## orthorhombic barium silicide (#62), Cd_Si defect (site 1 of 3), 1 in 16
HSE06 hybrid DFT results
calculated widest gap near the Fermi level: 0.580 eV
calculated gap between filled and empty levels: 0.580 eV
observed: undoped BaSi2 (Pnma): band gap = 1.24 eV (diffuse reflectance)

## columbite-type tin(IV) oxide, P_O defect, 1 in 16
r2SCAN+D3(BJ) results
calculated widest gap near the Fermi level: 0.817 eV
calculated gap between filled and empty levels: 0.000 eV
observed: SnO2 (Pbcn): band gap = 3.74 eV (film, optical transmission)

## ScInGa2O6 (Cm)
DFT-LDA results
calculated widest gap near the Fermi level: 1.984 eV
calculated gap between filled and empty levels: 1.984 eV

## orthorhombic caesium tribromide (#62), I_Br defect (4-fold site), 1 in 24
DFT (PBEsol) results
calculated widest gap near the Fermi level: 2.146 eV
calculated gap between filled and empty levels: 2.146 eV

## FrAsTeO6 (P312), F substituting for O, 1 in 18
DFT (PBEsol) results
remark: doubtful: the cell isn't fully relaxed
calculated widest gap near the Fermi level: 1.515 eV
calculated gap between filled and empty levels: 0.157 eV

## monoclinic Mg3Cd2HgTe6 (#8), Zn_Mg defect (site 1 of 3), 1 in 9
MS1 results
calculated widest gap near the Fermi level: 1.184 eV
calculated gap between filled and empty levels: 1.184 eV

## AuSiAs (P1), Sn substituting for Si (site 2 of 2), 1 in 12
DFT (PBEsol) results
calculated widest gap near the Fermi level: 0.369 eV
calculated gap between filled and empty levels: 0.369 eV

## Hf4ZrS5Se5 (P3m1)
SCAN0 results
calculated widest gap near the Fermi level: 1.920 eV
calculated gap between filled and empty levels: 1.920 eV

## BaAuSbTe3 (P21/m)
HSE06 hybrid DFT results
calculated widest gap near the Fermi level: 0.717 eV
calculated gap between filled and empty levels: 0.717 eV

## orthorhombic NaBiHf2O6 (#44), neutral Na_i defect, 30-atom cell
HSE06 hybrid DFT results
remark: doubtful: a hybrid seldom loses a moment, so this one has probably kept a false state from its start
calculated widest gap near the Fermi level: 3.101 eV
calculated gap between filled and empty levels: 0.000 eV
net spin moment of the cell: 0.000 μB
largest spin moment on one atom: 0.000 μB

## ordered In0.25Ga0.75Se, neutral V_Se defect (site 2 of 4) in a sheet, 32-atom cell
HSE06 hybrid DFT results
calculated widest gap near the Fermi level: 1.469 eV
calculated gap between filled and empty levels: 1.469 eV

## tetragonal ordered Cd0.25Hg0.25Zn0.5S (#82), neutral V_Cd defect, 32-atom cell
DD-PBE0 results
remark: doubtful: the moment doesn't fit the electron count, so bands are partly filled on this k-mesh
calculated widest gap near the Fermi level: 1.529 eV
calculated gap between filled and empty levels: 0.000 eV
net spin moment of the cell: 0.754 μB
largest spin moment on one atom: 0.135 μB